Computed values

CsKLi4Rb2Te4 (I4mm)
functional: r2SCAN+D4
highest zone-centre vibration of the computed cell: 322.0 cm⁻¹
energy of mixing from CsRbLi2Te2 and KRbLi2Te2 in the P4mm structure: 2.052 meV/atom

In2N5Sc2Y (Cm)
functional: DFT-r2SCAN
energy of formation: -1.21 eV/atom

Pd5Sn7 (I4mm)
functional: SG4
volume: 20.5 Å³/atom

CoNiRuW (Pmmm), (001) in-plane biaxial strain of +2%
functional: DFT-r2SCAN
lowest optical phonon at the zone centre (negative if imaginary): 119.1 cm⁻¹

BaHfP2 (C2/m)
functional: DFT-PBEsol
volume: 23.5 Å³/atom

InNbO4 (C2/m)
functional: DFT-PBEsol
lowest optical phonon at the zone centre (negative if imaginary): 78.62 cm⁻¹
mean electronic relative permittivity: 4.552
long-wavelength refractive index (mean over directions): 2.134

Mg2SeTe3Zn2 (R3m)
functional: DFT-r2SCAN
lowest optical phonon at the zone centre (negative if imaginary): 32.25 cm⁻¹
mean electronic relative permittivity: 6.069
long-wavelength refractive index (mean over directions): 2.463
birefringence (extraordinary less ordinary index): -0.082

Ag4Ni (C2/m)
functional: DFT-PBEsol
remark: doubtful
net moment: 0.01 μB/atom

Br4Cl2Rb2Ti (I4/mmm)
functional: r2SCAN+rVV10
volume: 29.7 Å³/atom

CaCu4In (F-43m)
functional: PET-OMAD-S (machine-learned potential)
remark: without LO-TO splitting
top optical phonon: 251 cm-1

NbRu2Pt (P4/mmm), +3.38% shear strain between [100] and [001]
functional: DFT-r2SCAN
remark: without LO-TO splitting
top optical phonon: 224 cm-1

T′-La2CuO4 (I4/mmm), -2.25% biaxial strain in the (100) plane
functional: r2SCAN+SOC
remark: doubtful: the cell isn't fully relaxed
volume: 14.0 Å³/atom
experimental value: unstrained La2CuO4 (Cmce): volume 13.63 Å³/atom (diffraction)

Au2Ga2S3Se (P3m1), pressure: 3 GPa
functional: HSE06+D3(BJ)
remark: without LO-TO splitting
top optical phonon: 379 cm-1

AlNbO4 (I4_1md), [001]–[100] shear strain: +2.25%
functional: DFT-HSE06
computed smallest direct gap: 3.767 eV
energy relative to the unstrained cell: 2.006 meV/atom
shear stress: 2.763 GPa

CdPb2S3 (Immm), under biaxial strain of +4.5% in the (001) plane, other dimensions fixed
functional: PET-MAD-S 1.6 (machine-learned potential)
remark: without LO-TO splitting
top optical phonon: 211 cm-1

As2Cd (I4_122), (001) in-plane biaxial strain of -1%
functional: PET-MAD-S 1.6 (machine-learned potential)
energy relative to the unstrained cell: 1.001 meV/atom
mean in-plane stress, positive in tension: -0.626 GPa

GeSb2Te4 (C2/m)
functional: MACE-MPA-0 (machine-learned potential)
volume: 32.8 Å³/atom

PdPt2Sb2 (R-3m), -1% uniaxial strain along [1-100]
functional: DFT-r2SCAN
lattice constant a: 4.005 Å
lattice constant c: 21.31 Å
density: 12.35 g/cm³
mean distance to the nearest neighbour: 2.653 Å
shortest distance from Pd to its first shell of neighbours: 2.793 Å
longest distance from Pd to its first shell of neighbours: 2.813 Å

Al3BiPSb (P3m1)
functional: DFT-r2SCAN
energy of formation: -0.24 eV/atom

Co2NiP6Si3 (C2)
functional: r2SCAN+rVV10
computed band gap: 0.00 eV

C3FN (P2_1/m)
functional: r2SCAN+D4+SOC
computed smallest direct gap: 4.900 eV

BeCdP4SiSn (I-4)
functional: DFT-r2SCAN
mean electronic relative permittivity: 9.799
long-wavelength refractive index (mean over directions): 3.130

CSZr2 MAX phase (P6_3/mmc)
functional: DFT-r2SCAN
lattice constant a: 3.427 Å
lattice constant c: 12.20 Å
density: 6.063 g/cm³
mean distance to the nearest neighbour: 2.418 Å
shortest distance from Zr to its first shell of neighbours: 2.326 Å
longest distance from Zr to its first shell of neighbours: 2.326 Å
experimental value: a = 3.39, c = 12.1 Å (hexagonal), density 6.2 g/cm³

As5B2Ga2In (R3m)
functional: DFT-PBEsol
energy of formation: 0.08 eV/atom